DFT-r2SCAN gives FeB-type YPt (+1.2% uniaxial deformation along [001]) an average volume per atom of 22.2 Å³ per atom. DFT-PBE predicts that Cu3TeS3Cl in R3m (-0.8% biaxial strain in the (0001) plane) has an average volume per atom of 20.4 Å³ per atom. When unstrained Cu3TeS3Cl (R3m) is measured, the volume is 20.25 Å³/atom (diffraction). PBE+U gives monoclinic Cs2V2O3F2 in C2/m, monoclinic an average volume per atom of 21.9 Å³ per atom. DFT-PBEsol gives tetragonal Zr3TiO8 in P-4m2, tetragonal (pressure: 7.5 GPa) an average volume per atom of 10.3 Å³ per atom. DFT-PBEsol gives gamma-trisilicon tetranitride in Fd-3m, cubic an average volume per atom of 8.3 Å³ per atom. In the lab, Si3N4 (P63/m) shows a volume of 10.40 Å³/atom (295 K, diffraction). PBE+D3 gives trigonal CdZnSSe in P3m1, trigonal an average volume per atom of 23.6 Å³ per atom. GFN1-xTB (tight binding) predicts that ZrTiS4 in P-4m2 (at 8 GPa) has an average volume per atom of 17.1 Å³ per atom. SevenNet-l3i5 (machine-learned potential) gives cubic LiWO3 in Pm-3m, cubic an average volume per atom of 12.4 Å³ per atom. DFT-r2SCAN predicts that trigonal TaGeC2 in P3m1, trigonal (P3m1-type order, 25% pairs of dissimilar atoms) has an average volume per atom of 13.1 Å³ per atom. SevenNet-l3i5 (machine-learned potential) gives monoclinic In4AlGa3P6As2 in Pm, monoclinic an average volume per atom of 24.4 Å³ per atom. MACE-MPA-0 (machine-learned potential) gives zinc blende cadmium monoxide an average volume per atom of 17.1 Å³ per atom. In experiments on CdO (Fm-3m), the volume is 12.94 Å³/atom (diffraction). PET-OMat-S+D3(BJ) (machine-learned potential) gives rhombohedral GeSi5N8 in R-3m, rhombohedral ((0001) plane strained biaxially by +1.5%) an average volume per atom of 8.8 Å³ per atom.